Fe in No. 225, (001) face, 18.7 Å film
functional: PBE
remark: doubtful: it includes the strain energy of another functional's geometry
E_surf: 3.43 J m-2
measured: Fe (Im-3m): mean surface energy 1.95 J/m²

CV2 in P-3m1
functional: LDA
density of states N(E) averaged over approximately E_F ± 0.2 eV: 0.594 states/eV per atom
Fermi velocity averaged over the Fermi surface: 2.104 10⁵ m/s

In2SbBi in No. 99
functional: MACE-MPA-0 (machine-learned potential)
remark: doubtful: it includes the strain energy of another functional's geometry
enthalpy of formation: 0.02 eV atom⁻¹

PtCuSn2 in No. 164, (10-10) face, 3.5 Å film
functional: LDA
vacuum work function: 4.57 eV

Zr3TaC4 in Pm-3m
functional: r²SCAN+SOC
density of states N(E) averaged over approximately E_F ± 0.4 eV: 0.215 states/eV per atom

Ni23B6 in Fm-3m, neutral Ni interstitial, 29-atom cell
functional: PBE
remark: doubtful
density of states N(E) averaged over approximately E_F ± 0.4 eV: 1.007 states/eV per atom
spin polarization near the Fermi level: -2.58 %

GeTi2O6 in No. 5
functional: PBEsol
unit-cell parameter a: 9.250 angstrom
b-axis lattice constant: 5.599 angstrom
unit-cell parameter c: 5.951 angstrom
crystal density: 2.851 g/cm^3
average nearest-neighbor distance: 1.771 angstrom
lattice parameter β (conventional cell): 92.43 deg

CuAu-type CuInSe2
functional: r2SCAN
unit-cell parameter a: 4.125 angstrom
unit-cell parameter c: 5.780 angstrom

cubic diamond (C), (111) face, 16.5 Å film, hydrogen-capped
functional: r2SCAN
ionization potential: 3.46 eV

HfSnTe2Se2 in No. 5
functional: PBE
mean atomic volume: 38.4 Å3/atom

ScAlO3 in No. 12
functional: PBE
enthalpy of formation: -3.19 eV atom⁻¹

SnGeSe4, sheet
functional: PBE
enthalpy of formation: -0.21 eV atom⁻¹

full-Heusler FeCo2Si, (110) face, 7.8 Å film
functional: PBE
vacuum work function: 4.83 eV

Ba4Ti2PtO10 in Cmce, neutral Ti vacancy, 34-atom cell, from the pure elements
functional: SevenNet-0 (machine-learned potential)
energy of formation: 12.00 eV

Al3In in No. 139, (100) face, 6.3 Å film
functional: r2SCAN
density of states N(E) averaged over approximately E_F ± 0.2 eV: 0.449 states/eV per atom

BiSbSeTe2 in No. 10, isolated sheet, 2 layers
functional: HSE06
ionization potential: 5.27 eV

AlIn3Sb4 in No. 215
functional: PBE
crystal density: 5.117 g/cm^3
average nearest-neighbor distance: 2.777 angstrom
unit-cell parameter a: 6.531 angstrom
average bond length from In to its 4 closest atoms: 2.864 angstrom
average bond length from Al to its 4 closest atoms: 2.725 angstrom

Ba2LaSbO6 in No. 12, (010) face, 12.1 Å film
functional: rev-vdW-DF2
CBM depth below vacuum: 3.34 eV

Sb2Te3, substitutional As impurity at the Te site (6-fold site) in a sheet, under -2% of biaxial strain in its plane, 16.7% As
functional: PBE
vacuum work function: 4.92 eV

In2PAs in I-42d
functional: PET-OMAD-S (machine-learned potential)
G_Hill: 28.64 GPa
E_VRH: 74.01 GPa
c11: 83.73 GPa
c12: 47.19 GPa
c13: 47.34 GPa
c33: 83.55 GPa

C54 TiSi2 in Fddd
functional: LDA
density of states N(E) averaged over approximately E_F ± 0.2 eV: 0.368 states/eV per atom

WS2 in No. 194, isolated sheet, 2 layers
functional: HSE06@PBE
theoretical E_g: 1.89 eV
measured: WS2 (P63/mmc): band gap 2.21 eV (few layers, 2 layers, 300 K, localized electric force microscopy)

GaGeTe, neutral Te vacancy in a sheet, 24-atom cell
functional: PBEsol
theoretical energy gap between occupied and unoccupied states: 0.150 eV

Li6AgZn in No. 166, (10-10) face, 3.9 Å film
functional: PET-OMat-S (machine-learned potential)
E_surf: 0.59 J m-2